Crystal, Symmetry, Case, Method, Remark, Result, lab value
HfNF, F-43m, -, PBE+U, -, calculated band gap 3.85 eV, -
CaF2-type cobalt disilicide, -, "+1% biaxial strain in the (001) plane, other dimensions held", MACE-MPA-0 (machine-learned potential), -, elastic strain energy 3.219 meV/atom; mean in-plane normal stress in the tension-positive convention 3.849 GPa, -
BaSrLaRuO6, R3, -, HSE06@PBE, -, magnetic moment 0.30 μB/atom, -
rammelsbergite (nickel diarsenide), -, -0.8% biaxial strain in the (001) plane, r2SCAN, -, volume 16.1 Å^3/atom, unstrained NiAs2 (Pnnm): volume = 16.29 Å³/atom (diffraction)
ordered Ta0.5Nb0.5C, "Pmc21, No. 26", on the lattice of TaNbN2, revPBE, -, calculated band gap 0.00 eV, -
Sr2ZrPbO6, "I4/m, No. 87", -, LDA, doubtful: it includes the strain energy of another functional's geometry, ΔEf -2.90 eV atom⁻¹, -
Ga6AsN5, "P31m, No. 157", -, SevenNet-0 (machine-learned potential), -, volume 13.5 Å^3/atom, -
Fe2MnPd3Ni2, "Pmmm, No. 47", -, LDA, not the ground state, volume 12.0 Å^3/atom, -
ordered PdIn0.5Al1.5, "Fmm2, No. 42", -, vdW-DF, -, DOS near EF (about ±0.2 eV) 0.420 states/eV per atom, -
cubic titanium dioxide, "Fm-3m, No. 225", -, GFN1-xTB (tight binding), -, energy relative to the C2/m phase 375.1 meV/atom, -
YTaO4 (yttrium tantalate), "P21/c, No. 14", -, RPBE, doubtful: it includes the strain energy of another functional's geometry, ΔEf -3.10 eV atom⁻¹, "YTaO4 (M' monoclinic, P2/c): formation enthalpy = -2067 kJ/mol (powder, 298 K, oxide melt solution calorimetry with literature oxide enthalpies)"
BeZnSeTe, "P3m1, No. 156", -0.75% biaxial strain in the (0001) plane, PBE, -, calculated smallest direct gap 1.332 eV, -
CdSe (cadmium selenide), -, free-standing 2D crystal, HSE03, -, electron affinity 4.38 eV, -
Ga4Al4As7Sb, "Pm, No. 6", "-3% uniaxial strain along [001], other dimensions held", PBEsol, -, calculated band gap 0.50 eV, -
rock-salt hafnium nitride, "Fm-3m, No. 225", -, PBEsol, -, bulk modulus B0 288 GPa, "bulk modulus = 306 GPa (rock salt, from single-crystal elastic constants)"
HfZrTi2Si4, "Pmmm, No. 47", -, optB86b-vdW, doubtful: it includes the strain energy of another functional's geometry, ΔEf -0.50 eV atom⁻¹, -
LiCr2InF8, "I422, No. 97", -1.2% biaxial strain in the (001) plane, PBE, -, lattice parameter a 5.231 Å; c-axis lattice parameter 10.49 Å; theoretical density 4.370 g/cm^3; mean distance to the closest neighbouring atom 2.031 Å; shortest In–X distance (X in the first shell) 2.231 Å; distance from indium to the furthest atom in its first coordination sphere 2.231 Å, -
PbCaO2, P-6m2, -, PBEsol, -, electron band mass 1.04 m₀, -
Na4RuIrO6, "C2, No. 5", -, PBE, -, maximum atom-resolved spin moment 1.509 Bohr magnetons, -
Cd3SnTe4, "P4/mmm, No. 123", on the lattice of Pb3SnTe4, PBE, doubtful, DOS near EF (about ±0.2 eV) 0.337 states/eV per atom, -
WVSTe3, "P3m1, No. 156", -, PBE, -, maximum atom-resolved spin moment 1.266 Bohr magnetons, -
Ni3Cu3Sn2, "Pmm2, No. 25", at 6 GPa, PET-OMat-S (machine-learned potential), -, volume 13.0 Å^3/atom, -
LiBeP, "P4/nmm, No. 129", +1.5% biaxial strain in the (001) plane, PBE, without LO-TO splitting, top zone-centre optical mode 606 cm-1, -
rutile-type iron(II) fluoride, -, +2% uniaxial strain along [100], PBE, -, magnetic moment 0.00 μB/atom, "FeF2 (amorphous): saturation moment per atom = 1.3 μB (film, approximate; saturated at high field, below 21 K, magnetization)"
θ-Al2O3, C2/m, +3% shear strain between [010] and [100], PBEsol, -, electron band mass 0.38 m₀, -
MnFeP2O8, "Pmc21, No. 26", -, PBE+U, -, maximum atom-resolved spin moment 4.340 Bohr magnetons, -
La2Lu2N3F3, "Pm, No. 6", -2% biaxial strain in the (001) plane, r2SCAN, -, electron band mass 0.77 m₀, -
ScSbO4, I41/amd, -, PBEsol, -, harmonic mean of the directional hole effective masses 1.665 m₀; Hill shear modulus 35.63 GPa; Young's modulus (Voigt–Reuss–Hill average) 99.02 GPa; elastic modulus C11 224.2 GPa; elastic modulus C12 88.19 GPa, -
MnTi2O4, Fd-3m, +1% uniaxial strain along [110], TPSS, -, DOS near EF (about ±0.4 eV) 0.499 states/eV per atom; spin polarization near EF -48.99 %; maximum atom-resolved spin moment 4.173 Bohr magnetons, -
In3Al4P5As2, "Cm, No. 8", -, PET-MAD-S 1.6+D3(BJ) (machine-learned potential), -, volume 22.9 Å^3/atom, -
GeS, Fm-3m, -, MACE-MPA-0 (machine-learned potential), doubtful: it includes the strain energy of another functional's geometry, ΔEf -0.20 eV atom⁻¹, GeS (Pnma): formation enthalpy = -69 kJ/mol (298 K)
ScGaAl2N4, P3m1, +0.75% biaxial strain in the (0001) plane, GW (G0W0 from PBEsol), -, calculated smallest direct gap 4.432 eV, -